| compound | symmetry | experiment | theory | result |
|---|---|---|---|---|
| chalcopyrite zinc germanium arsenide | - | volume 22.40 Å³/atom (diffraction) | LDA | volume 21.8 Å³/atom |
| CdSb2 | I4122 | - | MACE-MPA-0 (machine-learned potential) | bulk modulus 28 GPa |